First-principles data

- RbBH₈O₇ (P1̄): PBE+D3(BJ) volume 9.9 Å³ per atom
- B₂NP (P3m1), under 6 GPa: PBE+D3(BJ) volume 9.0 Å³ per atom
- rock-salt NaF (Fm-3m): LDA volume 11.5 Å³ per atom; vs measured: volume 12.49 Å³/atom (341 K, diffraction)
- InGa₂PAs₂ (Imm2), -2% (001) biaxial strain: PBEsol volume 23.0 Å³ per atom